[rSCAN] hexagonal-diamond germanium (P6_3/mmc) (remark: doubtful: the gap is so narrow that the bands may be crossed or inverted): theoretical lowest direct bandgap = 0.066 eV
[HSE06@PBE] zinc-blende GaP (F-43m), (110) surface, 3.9 Å film: theoretical lowest direct bandgap = 2.833 eV [observed: bulk GaP (F-43m): smallest direct gap 2.74 eV]
[PBE0@PBE] zinc-blende gallium mononitride (F-43m), (110) face, film thickness 6.4 Å: theoretical lowest direct bandgap = 3.429 eV [observed: bulk GaN (zincblende, F-43m): band gap 3.3 eV (low temperature)]
[HSEsol] CdHgTe2 (Pmn2_1), (100) face, film thickness 4.6 Å: theoretical lowest direct bandgap = 2.601 eV
[HSE03] ZrTiO4 (zirconium titanate) (I-4m2), (100) face, film thickness 7.8 Å: theoretical lowest direct bandgap = 4.488 eV [observed: bulk ZrTiO4 (alloy, Pbcn): band gap 3.65 eV (diffuse reflectance at room temperature)]
[PW91] rock-salt lead monoselenide (Fm-3m): theoretical lowest direct bandgap = 0.382 eV [observed: smallest direct gap 0.29 eV (rocksalt, 300 K)]
[DFT (LDA)] InGaN2, film with its surfaces parallel to the (11-20) planes, thickness ≈ 8 Å, indices referred to the ordered cell, Al substituted for the outermost In: theoretical lowest direct bandgap = 1.096 eV
[HSE06@PBE] sinoite (disilicon dinitride oxide): theoretical lowest direct bandgap = 6.585 eV
[LAK] Hg2SiO4 (Fddd), ultrathin sheet, 2-layer: theoretical lowest direct bandgap = 3.356 eV
[rev-vdW-DF2] Ge2Sb4S3Te5 (Pm), sheet, 1 layer (remark: doubtful: the gap is so narrow that the bands may be crossed or inverted): theoretical lowest direct bandgap = 0.302 eV
[DFT-PBEsol] Pb4SnSe5 (R-3m), (11-20) face, film thickness 8.6 Å: theoretical lowest direct bandgap = 0.833 eV
[DFT-r2SCAN] PbZnSSe (P63mc), (10-10) surface, 3.4 Å film: theoretical lowest direct bandgap = 2.034 eV
[PBE+D3(BJ)] InGaSSe (P3m1), ultrathin sheet, 1 monolayer: theoretical lowest direct bandgap = 1.301 eV
[DFT-HSE06] SnGe2SeTe2 (P3m1), (11-20) surface, 8.3 Å film: theoretical lowest direct bandgap = 1.052 eV
[DFT-HSE06] Pb2SSe (R-3m): theoretical lowest direct bandgap = 0.700 eV [observed: PbS0.5Se0.5 (alloy, Fm-3m): band gap 0.33 eV (300 K)]
[DFT-HSE06] Sr2HfSnO6 (I4/m), (100) surface, 5.8 Å film: theoretical lowest direct bandgap = 4.416 eV